Simulation summary

At the DFT (PBEsol) level, tetragonal intermetallic CaPtGaAl2 (I4mm) shows a lowest q = 0 optical phonon frequency ν_opt (minus sign if imaginary) of 99.99 1/cm, an ab-plane electron-phonon resistivity at room temperature of 12.84 μΩ-cm, a phonon-limited electrical resistivity ρc at room temperature of 11.65 μΩ-cm, an electron-phonon interaction constant lambda of 0.368 and an electron mean free path λ (300 K) of 10.06 nm.
According to DD-RSH-CAM, In5AlP4As2 (P3m1) (+2.4% biaxial strain in the (0001) plane) has a calculated E_gap of 1.13 eV.
At the HSE06 hybrid DFT level, rhombohedral LaBiSc2O6 (lanthanum bismuth scandium oxide) (R3) shows a lowest q = 0 optical phonon frequency ν_opt (minus sign if imaginary) of 82.20 1/cm.
According to BEEF-vdW, tetragonal intermetallic MgZr3 (I4/mmm) (+1.5% isotropic strain within the (001) plane) (remark: doubtful) has an average electron speed at the Fermi level of 2.268 10⁵ m/s.
At the DFT (PBEsol) level, cubic intermetallic AlPdNiIn (F-43m) shows an elastic modulus C44 of 46.31 GPa, an intraband plasma frequency ωp (isotropic average) of 7.404 eV, a directionally averaged resistivity–mean free path product of 8.160 10⁻¹⁶ Ω m², a Poisson's ratio (Hill) of 0.408, an isotropic aggregate VP of 4.717 km/s and a transverse acoustic velocity vT in polycrystalline form of 1.860 km/s.
According to SCAN0, orthorhombic ordered In0.25Ga0.75Sb0.75As0.25 (Pmm2) (+1.5% strain along [100], no Poisson relaxation) has a calculated E_gap of 0.17 eV.
According to PET-OMAD-S (machine-learned potential), CdHgZnSe3 (Imm2) has an E_form of -0.47 eV atom⁻¹.
At the r2SCAN meta-GGA level, orthorhombic ordered ThSi0.5Ge0.5Se (Immm) (remark: doubtful: the cell and its end members may not have kept one structure) shows an enthalpy of mixing ΔH_mix from the I4/mmm end members ThSiSe and ThGeSe of 2.630 meV per atom.
At the HSE06 hybrid DFT level, rhombohedral Mo2CGe (R3m) (fixed V2CGe cell) shows a calculated E_gap of 0.00 eV.
At the DFT (PBEsol) level, tetragonal BaSe3 (barium selenide) (P-421m) (at a pressure of 1.5 GPa) shows a cell volume per atom of 25.9 Å3/atom. As measured, BaSe3 (P-421m) at ambient pressure has a volume of 28.15 Å³/atom (diffraction).
At the r2SCAN meta-GGA level, HT-LiCoO2 shows a lattice thermal conductivity at room temperature, averaged over x, y and z of 31.54 W/m·K, a κ_lat ⊥ c at room temperature of 42.88 W/m·K, a lattice thermal conductivity κL along c at room temperature of 8.846 W/m·K and a κl,avg (300 K, no isotope scattering) of 32.22 W/m·K. In experiments on it, the thermal conductivity is 4 W/(m K) (polycrystal, 280 K, steady-state).
At the DFT-LDA level, Pb7S2Se3Te2 (R3m) shows a CBM effective mass of 0.45 m₀.